DFT results

DFT (r2SCAN) gives NaHCl2 (Pnnm) (ε_[010] = +3%, uniaxial) a hole conductivity effective mass (directional harmonic mean) of 1.364 m_e, an E_strain of 1.386 meV/atom and a uniaxial stress (tension positive) of 0.719 GPa.
DFT (r2SCAN) gives LaTaN2O (P4mm) (remark: doubtful) a hole conductivity effective mass (directional harmonic mean) of 0.973 m_e.
DFT (PBEsol) predicts that Al5B2P2As5 (R3m) (+3% biaxial strain in the (0001) plane) (remark: doubtful: the gap is so narrow that the bands may be inverted) has a hole conductivity effective mass (directional harmonic mean) of 0.225 m_e.
HSE06+D3(BJ) predicts that C5H10CdN4O4S2 (P212121) (at 6 GPa) (remark: doubtful) has a hole conductivity effective mass (directional harmonic mean) of 3.243 m_e.
r²SCAN-L predicts that orthorhombic KNbO3 (sheared by +4.5% between the [001] and [100] axes) (remark: doubtful) has a hole conductivity effective mass (directional harmonic mean) of 1.698 m_e.
GLLB-SC gives C16H11IO (P1) (under an applied pressure of 2 GPa) a hole conductivity effective mass (directional harmonic mean) of 2.053 m_e.
rev-vdW-DF2 predicts that TeO2 (Ima2) has a hole conductivity effective mass (directional harmonic mean) of 1.214 m_e.
mBEEF predicts that CsGeO6Cl (P312) (+1.6% uniaxial strain along [11-20], other dimensions held) (remark: doubtful) has a hole conductivity effective mass (directional harmonic mean) of 7.013 m_e.
DFT (LDA) predicts that C4H4FN3O (P21/c) (at 2 GPa) has a hole conductivity effective mass (directional harmonic mean) of 2.801 m_e.
optPBE-vdW gives CHF3 (P63) (under an applied pressure of 3 GPa) (remark: doubtful) a hole conductivity effective mass (directional harmonic mean) of 6.785 m_e.
DFT (PBEsol) predicts that rubidium indium arsenide (RbInAs) (C2/m) has a hole conductivity effective mass (directional harmonic mean) of 0.807 m_e, a Voigt–Reuss–Hill shear modulus of 9.08 GPa, an isotropic Young's modulus in the Voigt–Reuss–Hill (VRH) scheme of 24.26 GPa, a polycrystalline Poisson's ratio ν (Hill average) of 0.336 and a longitudinal sound velocity vl (polycrystalline) of 2.798 km s⁻¹.
DFT (PBEsol) gives ordered PbMg3Se2Te1.5S0.5 (Fmm2) ((001) biaxial strain, ε = -3%) (remark: doubtful) a hole conductivity effective mass (directional harmonic mean) of 0.681 m_e.
rVV10 predicts that C4MnNS5 (C2/c) has a hole conductivity effective mass (directional harmonic mean) of 2.565 m_e.
LAK predicts that OsCuC5N6O (I4mm) (remark: doubtful) has a hole conductivity effective mass (directional harmonic mean) of 4.037 m_e.
AK13 gives orthorhombic-I HfO2 (Pbca) (sheared by +3% between the [001] and [010] axes) a hole conductivity effective mass (directional harmonic mean) of 2.515 m_e.
DFT (r2SCAN) gives ordered Mg0.25Cd0.75S0.25Se0.75 (P3m1) a hole conductivity effective mass (directional harmonic mean) of 0.376 m_e.
TM gives aluminum titanium tantalum oxide (AlTiTaO6) (P42nm) a hole conductivity effective mass (directional harmonic mean) of 1.889 m_e.
HSE06+D3 predicts that CO2 (P42/mnm) (remark: doubtful) has a hole conductivity effective mass (directional harmonic mean) of 3.482 m_e.
r²SCAN+rVV10 predicts that LiCdBN2 (I-4m2) (keeping the LiMgBN2 lattice) has a hole conductivity effective mass (directional harmonic mean) of 0.831 m_e.
TASK predicts that Al4GaNP4 (Imm2) (ε_[001] = -1%, uniaxial) has a hole conductivity effective mass (directional harmonic mean) of 0.448 m_e.
In experiments on unstrained YCrO3 (orthorhombic perovskite, Pnma), the ordered moment is 2.45 μB (for Cr, 12 K, neutron powder diffraction). vdW-DF gives perovskite YCrO3 (ε_[100] = +0.8%, uniaxial) (remark: not the ground state) a hole conductivity effective mass (directional harmonic mean) of 2.495 m_e and a largest local spin magnetic moment μ_spin of 2.741 Bohr magnetons.
HISS gives Zn2MnPN4 (Amm2) a hole conductivity effective mass (directional harmonic mean) of 0.626 m_e and a largest local spin magnetic moment μ_spin of 3.604 Bohr magnetons.
TASK gives cesium thallium palladium selenide (CsTlPdSe2) (Imm2) (remark: doubtful) a hole conductivity effective mass (directional harmonic mean) of 1.486 m_e.
DFT (PBEsol) predicts that gallium vanadium oxide (GaVO4) (Cmcm) has a hole conductivity effective mass (directional harmonic mean) of 1.758 m_e.